Calculated properties

## SnZnS$_{2}$, two-dimensional crystal
GGA-PBEsol results
remark: doubtful: it includes the strain energy of another functional's geometry
ΔE$_{f}$: -0.4 eV/atom

## Zr$_{6}$CdIn (space group Pm-3, no. 200), 1 + 1 superlattice
HSE06 hybrid DFT results
remark: doubtful: it includes the strain energy of another functional's geometry
ΔE$_{f}$: -0.2 eV/atom

## KScO$_{2}$ (space group P6$_{3}$/mmc, no. 194)
r2SCAN meta-GGA results
energy at which optical absorption first reaches 10 per micrometre: 4.951 eV
optical reflectance for 589 nm light: 10.71 %
index of refraction n for 589 nm light: 1.973
k (589 nm): 0.000
index of refraction n for 193 nm light: 2.088
k (193 nm): 0.679

## Ta$_{3}$W$_{3}$Au$_{2}$ (space group R32, no. 155), 1 + 1 superlattice
LDA+SOC results
DOS within ~0.4 eV of E$_{F}$: 1.000 states/eV per atom

## Ca$_{2}$CdZnS$_{4}$ (space group Pmm2, no. 25)
HSE06 hybrid DFT results
average volume per atom: 27 Å³/atom

## PdSn4 (space group Ccce)
mBEEF results
remark: doubtful: it includes the strain energy of another functional's geometry
ΔE$_{f}$: -0.3 eV/atom
measured: formation enthalpy -135 kJ/mol

## TaTiCo$_{2}$Pt$_{2}$Al$_{2}$ (space group P2/m, no. 10), 2 + 2 superlattice
EAM (force field) results
bulk modulus B$_{0}$: 169 GPa

## Ta$_{4}$MoWFe$_{2}$ (space group P4/mmm, no. 123), 1 + 1 superlattice
DFT-LDA results
remark: doubtful
MAE per atom (> 0 for easy axis): 0.064 meV/atom
uniaxial magnetocrystalline anisotropy constant K$_{u}$ (positive for easy axis): 0.689 MJ/m³

## RhAl$_{2}$Cu$_{2}$ (space group P4/n, no. 85), 2 + 2 superlattice
MACE-MPA-0 (machine-learned potential) results
average volume per atom: 13 Å³/atom

## BaSrCaIn$_{2}$Sb$_{4}$ (space group Cm, no. 8), 1 + 1 superlattice
rMS-RPBEl results
calculated energy band gap: 0.0 eV

## RhIn2 (space group P4/mmm)
WC results
DOS within ~0.4 eV of E$_{F}$: 0.500 states/eV per atom

## AgSb (space group Pmma, no. 51)
mBEEF results
remark: doubtful
optical reflectance for 589 nm light: 77.66 %
index of refraction n for 589 nm light: 1.823
k (589 nm): 4.968

## Fe2CoAl4 (space group I4/mmm)
LAK results
remark: doubtful: the average over energy may be far from the value at the Fermi level itself, and can even change the other way
DOS within ~0.4 eV of E$_{F}$: 0.694 states/eV per atom

## Ag$_{2}$BrI, two-dimensional crystal, two layers, turned 180°, I over Ag
DFT-LDA results
interlayer binding energy of the bilayer: 0.171 J/m²

## SnTeSe (space group P3m1, no. 156), 3 + 3 superlattice
rev-vdW-DF2 results
remark: doubtful
c: 18.34 Å

## CdSe (cadmium(II) selenide) (space group P6$_{3}$/mmc, no. 194)
r2SCAN meta-GGA results
average volume per atom: 23 Å³/atom
measured: CdSe (P63mc): volume 28.05 Å³/atom (diffraction)